Calculated properties

With HSE06 hybrid DFT, we obtain for As substituting for Se (site 1 of 2) in beta-SeO2 (Pmc21) (1 in 8) a calculated widest gap near the Fermi level of 2.754 eV, a calculated gap between filled and empty levels of 1.654 eV, a net spin moment of the cell of 1 μB and a largest spin moment on one atom of 0.259 μB. Calculations on Fe_Zn (next to 4 Se) in trigonal Zn3SSe2 (P31m, no. 157) (1 in every 18 substituted) with HSE06 hybrid DFT (remark: doubtful) yield a calculated widest gap near the Fermi level of 2.433 eV. Calculations on V_Cl^0 in tetragonal Tl2TiFCl4 (P4/mmm, no. 123) (supercell size: 32 atoms) with HSE06 hybrid DFT (remark: doubtful) yield a calculated widest gap near the Fermi level of 0.958 eV. Calculations on Cd_In in monoclinic InGaAlN3 (Cc, no. 9) (1 in every 6 substituted) with HSE06 hybrid DFT yield a calculated widest gap near the Fermi level of 2.278 eV, a net spin moment of the cell of 1 μB and a largest spin moment on one atom of 0.336 μB. With mTASK, we obtain for In_Cd (next to 2 S and 2 Se) in orthorhombic ordered CdS0.25Se0.5Te0.25 (Amm2, no. 38) (12.5% In-doped) a calculated widest gap near the Fermi level of 0.781 eV and a calculated gap between filled and empty levels of 0.000 eV. Calculations on Se_Pb^0 (site 3 of 4) in orthorhombic ordered PbS0.75Se0.25 (Cmmm, no. 65) (supercell size: 32 atoms) with HSE06 hybrid DFT yield a calculated widest gap near the Fermi level of 0.879 eV and a calculated gap between filled and empty levels of 0.879 eV. With GFN1-xTB (tight binding), we obtain for trigonal ordered MoS1.75Te0.25 (P3m1, no. 156) (remark: doubtful: it relaxed to a cell whose proportions differ from the given one's by over 8%) a calculated widest gap near the Fermi level of 0.329 eV and a calculated gap between filled and empty levels of 0.329 eV. As measured, undoped V2O5 (Pmmn) has an optical gap of 2.31 eV (powder, diffuse reflectance). With PBE0-1/3, we obtain for Se_O (1-fold site) in shcherbinaite (V2O5) (1 in every 20 substituted) a calculated widest gap near the Fermi level of 3.400 eV and a calculated gap between filled and empty levels of 3.400 eV.